## Be4HgS5 (I-4m2, No. 119)
HSE06 results
calculated direct band gap: 3.151 eV
hole effective mass (harmonic mean over directions): 0.648 m0
Hill-averaged shear modulus GH: 51.93 GPa
Hill-averaged Young's modulus: 130.5 GPa
elastic tensor component C11: 165.1 GPa
elastic tensor component C12: 31.51 GPa

## ordered Mg0.5Zn0.5O (P-4m2, No. 115), under biaxial strain of -4.5% in the (001) plane, other dimensions fixed
r2SCAN0 results
calculated direct band gap: 4.746 eV
experimental value: Mg0.5Zn0.5O (alloy, P63mc): band gap 4.5 eV (film)

## B3As2Sb (P3m1, No. 156), ε_biax = -1.5% in the (10-10) plane
HSE06 results
calculated direct band gap: 2.213 eV

## ordered In0.5Al0.5P (P-4m2, No. 115), ε_biax = +0.5% in the (110) plane
HSE06 results
calculated direct band gap: 2.472 eV
experimental value: In0.5Al0.5P (alloy, F-43m): smallest direct gap 2.69 eV (film, 5 K)